At the PET-OMAD-S (machine-learned potential) level, Na3NbS2Se2 (Fmm2) shows a volume per atom of 24 Å³/atom.
According to PBEsol+U, hexagonal YIr (P63/mmc, #194) has a volume per atom of 22 Å³/atom. In experiments on YIr (Pm-3m), the volume is 19.65 Å³/atom (diffraction).
At the HSE06 level, cubic HfIrCuAl (F-43m, #216) shows a volume per atom of 15 Å³/atom.
At the optPBE-vdW level, Ti6PtAl (Pm-3) shows a volume per atom of 16 Å³/atom.
According to PBEsol, tetragonal InBF4 (I-42m, #121) has a volume per atom of 17 Å³/atom. When InBF4 (Pnma) is measured, the volume is 16.09 Å³/atom (diffraction).
According to r2SCAN, rhombohedral ordered Hg0.8Zn0.2Se0.4Te0.6 (R3m, #160) (-2% biaxial strain in the (11-20) plane) has a volume per atom of 31 Å³/atom.
According to LDA, tetragonal ordered HgS0.4Te0.6 (I-4m2, #119) has a volume per atom of 30 Å³/atom.
At the vdW-DF3-opt1 level, Mg2ScAg (F-43m) shows a volume per atom of 20 Å³/atom.